First-principles data

TaNbMo (space group P3m1) / optB88-vdW / mean atomic volume: 17.3 Å³ per atom
NaInO2 (space group R-3m), +0.5% uniaxial deformation along [0001] / DFT (PBEsol) / mean atomic volume: 12.5 Å³ per atom
ordered ScAs0.25P0.75 (space group Pm-3m) / PET-OMAD-S (machine-learned potential) / mean atomic volume: 18.5 Å³ per atom
diamond (C), +1.6% uniaxial deformation along [001] / PET-OMAD-S (machine-learned potential) / mean atomic volume: 5.7 Å³ per atom [experiment: unstrained C (Fd-3m): volume = 5.67 Å³/atom (303 K, diffraction)]
B2 MgAg (space group Pm-3m) / DFT (PBE) / mean atomic volume: 18.5 Å³ per atom [experiment: volume = 18.00 Å³/atom (diffraction)]
α-Sn (space group Fd-3m), +2.25% equibiaxial strain in (110) / DFT (PBEsol) / mean atomic volume: 36.0 Å³ per atom [experiment: unstrained Sn (Fd-3m): volume = 34.19 Å³/atom (diffraction)]
LiI (space group Fm-3m) / r2SCAN meta-GGA / mean atomic volume: 26.9 Å³ per atom [experiment: volume = 27.00 Å³/atom (diffraction)]
L12 AgPt3 (space group Pm-3m) / optB88-vdW / mean atomic volume: 16.2 Å³ per atom [experiment: volume = 14.83 Å³/atom (diffraction)]
ScCuS2 (space group P3m1) / DFT (PBE) / mean atomic volume: 18.4 Å³ per atom [experiment: volume = 18.40 Å³/atom (diffraction)]
Ca2AsI (space group R-3m) / PET-OMAD-S (machine-learned potential) / mean atomic volume: 29.8 Å³ per atom [experiment: volume = 31.10 Å³/atom (diffraction)]
hexagonal La2O3 (space group P-3m1), -3.6% uniaxial strain along [0001] / DFT (PBEsol) / mean atomic volume: 15.7 Å³ per atom [experiment: unstrained La2O3 (Ia-3): volume = 18.62 Å³/atom (diffraction)]
Ca2PI (space group R-3m) / optB88-vdW / mean atomic volume: 29.3 Å³ per atom [experiment: volume = 29.75 Å³/atom (diffraction)]